ZnPtTi4 (#12), constrained to the Zr4PtZn lattice; DFT (LDA); mean NN distance: 2.867 angstrom; mean distance between the Ti site and its first-shell neighbors: 3.095 angstrom
MnSi (manganese monosilicide) (#198), constrained to the RhSi lattice; DFT-PBE; electronic density of states near the Fermi level (within about 0.2 eV): 0.640 states/eV per atom; spin polarisation near the Fermi level: -3.06 %; maximum spin magnetic moment on a single atom: 2.064 Bohr magnetons [observed: unstrained MnSi (cubic B20, P213): ordered moment = 0.4 μB (for Mn, 0 K)]
Ge7C (Pmn21); DFT-PBEsol; K_0: 79 GPa
NbYLi4O6 (#5); DFT-PBEsol; calculated bandgap: 3.48 eV
CS2 (carbon disulfide) (#46); HSE06@PBE; calculated bandgap: 2.64 eV
Fe4CrB2Si (#140), 5 GPa; DFT-PBEsol; magnetization M: 0.67 μB per atom
Co7Fe (#123); DFT-PBEsol; electronic density of states near the Fermi level (within about 0.2 eV): 1.100 states/eV per atom; spin polarisation near the Fermi level: -70.31 %; maximum spin magnetic moment on a single atom: 2.551 Bohr magnetons
AlZn2Hf (#123); PET-OMat-S (machine-learned potential); K_0: 102 GPa
ordered GaP0.6As0.4 (#160); DFT-PBE; calculated E_g^dir: 0.793 eV [observed: GaP0.6As0.4 (alloy, F-43m): smallest direct gap = 2.16 eV (polycrystal, 1e+17 carriers per cm³, 300 K, electroreflectance)]
beta-cristobalite silica (#122); HSE06+D3(BJ); calculated bandgap: 7.52 eV [observed: SiO2 (quartz, P3121): band gap = 9.0 eV (approximate)]
Zr2SrCaO6 (#123); rigid-ion Morse (force field); minimum optical phonon frequency ω_min at the Γ point (imaginary modes negative): -84.72 cm-1
Ru3CoGeSi3 (#6); DFT-PBEsol; calculated bandgap: 0.00 eV
ordered Ge0.25Si0.75O2 (#10), ε_[100] = -0.8%, uniaxial; DFT-PBEsol; directionally averaged hole effective mass (harmonic mean): 1.237 m0; total energy per atom referenced to zero strain: 0.539 meV/atom; uniaxial stress (tension positive): -2.241 GPa
ordered Sc0.75In0.25N (#12), ε_biax = +2.25% in the (001) plane, all other strains zero; DFT-PBE; m_e*: 0.52 m0
Zr3TiN4 (Pmmm), +1.6% biaxial strain in the (010) plane; DFT (LDA); electronic density of states near the Fermi level (within about 0.2 eV): 0.379 states/eV per atom
Li2SbNbO6 (R-3); DFT-r2SCAN; calculated bandgap: 3.38 eV
GaB5P3As3 (#156), +1.5% [0001] uniaxial strain, lateral dimensions fixed; AM05; electronic density of states near the Fermi level (within about 0.4 eV): 0.169 states/eV per atom
Nb2Al2Ca3BaO12 (#107); DFT-r2SCAN; heat of formation: -3.18 eV per atom
Zn2InGaAl2O8 (Pm), on the lattice of Cd2InGaAl2O8; DFT-PBE; mean NN distance: 2.012 angstrom; ⟨d_NN⟩ (Zn site, 4-fold coordination): 2.058 angstrom
AlScLa2O6 (#123); MACE-MPA-0 (machine-learned potential); VRH shear modulus G: 102.6 GPa; VRH-averaged elastic modulus E: 257.9 GPa; C11: 318.9 GPa; C12: 120.4 GPa; C13: 98.63 GPa; C33: 316.6 GPa
Pb2Si6CGe7 (#156); DFT-PBEsol; V/N: 21.8 A^3/atom
Co3Li4OF8 (#8); DFT-PBEsol; V/N: 9.3 A^3/atom
AlGa2N3 (#156); HSE06@PBE; calculated bandgap: 3.65 eV [observed: AlGa2N3 (alloy, P63mc): band gap = 4.09 eV (film, photoluminescence peak)]
Al6ZnSiN8 (#6); MACE-MPA-0+D3(BJ) (machine-learned potential); minimum optical phonon frequency ω_min at the Γ point (imaginary modes negative): 126.4 cm-1
CuGaO2 (copper gallium oxide) (#156), 6 GPa; DFT-PBE; relative change in volume ΔV/V_0: -5.222 %
Sb2Se3 (antimony selenide) (#62), ε_[010] = -0.75%, uniaxial; DFT (LDA); directionally averaged hole effective mass (harmonic mean): 0.405 m0
C2Si3 (#44); DFT (LDA); calculated bandgap: 0.00 eV
Sc2AgCuCl8 (P-4); DFT-PBEsol; heat of formation: -1.49 eV per atom
K3Cs3O2Br2 (#69), constrained to the Cs3Rb3O2Br2 lattice; HSE06@PBE; calculated E_g^dir: 1.705 eV
Cr2LiO4 (#227), constrained to the LiMo2O4 lattice; DFT-PBEsol; maximum spin magnetic moment on a single atom: 2.447 Bohr magnetons
AlGaPSb (#156); DFT (LDA) (remark: without LO-TO splitting); highest-frequency Γ mode without LO–TO splitting: 386 cm-1
W2ZnCaO8 (#3); DFT-PBEsol; ⟨d_NN⟩ (Ca site, 6-fold coordination): 2.280 angstrom